vacancy-ordered double perovskite rubidium hexabromostannate, (111)-oriented surface, 12.3-Å-thick slab
functional: r²SCAN
mean nearest-neighbour distance: 2.856 Å
film thickness (nucleus to nucleus): 9.234 Å
minimum interatomic distance: 2.612 Å

TaWGe2Si2 (Amm2, No. 38)
functional: PBEsol
lattice constant a: 4.647 Å
b-axis lattice constant: 4.649 Å
lattice parameter c: 8.143 Å

O3-NaScO2 (R-3m)
functional: PBEsol
volume per atom: 12 Å³ per atom
measured: volume = 11.77 Å³/atom (diffraction)

ordered Sc2S0.5Se1.5Te, substitutional As on the Te site in a sheet, 1/4 substitution
functional: r²SCAN
remark: doubtful
net spin magnetisation per cell: 0.256 μB
highest spin moment of any atom: 0.033 μB

Li2ZnSi3 (P3m1, No. 156)
functional: PBE
DOS within ~0.2 eV of EF: 0.200 states/eV per atom

H4FeMnO4 (P2/m, No. 10), freestanding sheet, thickness of 2 layers
functional: PW91
remark: not the ground state
highest spin moment of any atom: 4.429 μB

ordered K4Sb2.5P0.5 (Cm, No. 8)
functional: PET-MAD-S 1.6 (machine-learned potential)
bulk modulus: 16 GPa

NbP (niobium phosphide) (I41md, No. 109), (110)-oriented surface, 8.2-Å-thick slab
functional: PBE
E_vac − E_CBM: 3.9 eV

PtSe2 (platinum diselenide), neutral antisite Pt on the Se sublattice in a sheet, supercell of 36 atoms
functional: PBEsol
thickness between the outermost atoms: 2.669 Å
mean outward relaxation of the nearest neighbours around the defect: 0.007 Å
largest host-atom relaxation distance: 0.036 Å

Nb2C (P-3m1), S substituting for C, 11.1% S
functional: PBEsol
DOS within ~0.4 eV of EF: 0.499 states/eV per atom

PbGeSSe (Pmn21), (100) surface, 8.1 Å film
functional: HSE06
calculated Eg: 1.4 eV

TiTaSi4 (C2/m), (100) surface, 6.8 Å film
functional: r²SCAN
mean nearest-neighbour distance: 2.557 Å
film thickness (nucleus to nucleus): 5.225 Å
minimum interatomic distance: 2.494 Å

CuInSeS (Cc, No. 9), (010)-oriented surface, 11.9-Å-thick slab
functional: HSEsol
calculated Eg: 1.5 eV
measured: bulk CuInSeS (I-42d): band gap = 1.25 eV (powder, diffuse reflectance)

ordered AlSe0.5S0.5 (R3m, No. 160), freestanding sheet, thickness of 2 layers
functional: LDA
remark: doubtful
E_vac − E_CBM: 4.4 eV

SnGe3 (P3m1), neutral H interstitial, 36-atom cell
functional: PBE
DOS within ~0.4 eV of EF: 0.146 states/eV per atom

NiPt (C2/m, No. 12)
functional: MEAM (force field)
volume per atom: 13 Å³ per atom

HfSiO4 (hafnium silicate) (I41md, No. 109)
functional: r²SCAN
volume per atom: 10 Å³ per atom
measured: HfSiO4 (I41/amd): volume = 10.73 Å³/atom (diffraction)

YRu2Si2 (I4/mmm, No. 139)
functional: PBEsol
formation energy: -0.9 eV per atom

ordered PdSe0.5S1.5 (Pc, No. 7)
functional: PBEsol
formation energy: -0.3 eV per atom

AuCuSn2 (P-3m1, No. 164), (10-10)-oriented surface, 11.2-Å-thick slab
functional: PBEsol
remark: doubtful: it includes the strain energy of another functional's geometry
surface energy γ: 0.9 J/m^2

BaPb (Cmcm, No. 63), (100)-oriented surface, 10.6-Å-thick slab
functional: PBEsol
WF: 2.8 eV

Bi2InSbTe6 (Pm, No. 6), freestanding sheet, 1L
functional: r2SCAN+rVV10
remark: doubtful: it includes the strain energy of another functional's geometry
formation energy: -0.2 eV per atom

MgB2Si2 (P21/c, No. 14), neutral antisite Si on the Mg sublattice, supercell of 30 atoms
functional: PBE
DOS within ~0.4 eV of EF: 0.277 states/eV per atom

Cu2Cd5 (P63/mmc, No. 194)
functional: PBE
lattice constant a: 8.349 Å
lattice parameter c: 8.795 Å

In2PBr (Pmn21, No. 31)
functional: PBEsol
remark: doubtful
relative permittivity εr (electronic contribution, averaged over directions): 12.92
long-wavelength index of refraction (isotropic average): 3.595

ordered PbSe0.5Te0.5 (R-3m, No. 166), (11-20)-oriented surface, 6.8-Å-thick slab
functional: r²SCAN
remark: doubtful: the gap is so narrow that the bands may be crossed or inverted
calculated Eg^dir: 0.412 eV
measured: bulk PbSe0.5Te0.5 (alloy, Fm-3m): band gap = 0.3 eV (300 K, optical gap)

chalcopyrite copper indium diselenide (I-42d, No. 122), (110)-oriented surface, 8.2-Å-thick slab
functional: PBE+D3
E_vac − E_CBM: 4.3 eV
measured: CuInSe2 (chalcopyrite, I-42d): electron affinity = 4.58 eV (300 K)

moncheite (platinum ditelluride), (10-10)-oriented surface, 7.0-Å-thick slab
functional: PBEsol
mean nearest-neighbour distance: 2.631 Å
film thickness (nucleus to nucleus): 5.386 Å
minimum interatomic distance: 2.629 Å

ordered Sc0.5Ga0.5N (R-3m, No. 166), neutral vacancy on the Ga sublattice, 28-atom cell, chemical potentials of the pure elements
functional: PET-OMat-S (machine-learned potential)
E_f: 5.0 eV

monoclinic potassium hexabromostannate, substitutional Se on the Br site (site 3 of 3), Se doping level: 8.33%
functional: LDA
net spin magnetisation per cell: 1 μB
highest spin moment of any atom: 0.325 μB

W2CrMoO12 (Imm2)
functional: PBEsol
remark: doubtful
harmonic mean of the directional hole effective masses: 0.683 m0

Pb2SbAs3O12 (P312, No. 149)
functional: SevenNet-l3i5 (machine-learned potential)
arithmetic mean of the Voigt and Reuss shear moduli: 47.61 GPa
Young's modulus (Voigt–Reuss–Hill average): 123.7 GPa
highest Gamma-point phonon wavenumber of the calculated cell: 699.5 cm⁻¹
νH: 0.299
longitudinal sound speed in the polycrystalline material: 5.099 km s⁻¹
speed of sound (shear waves, polycrystal): 2.731 km s⁻¹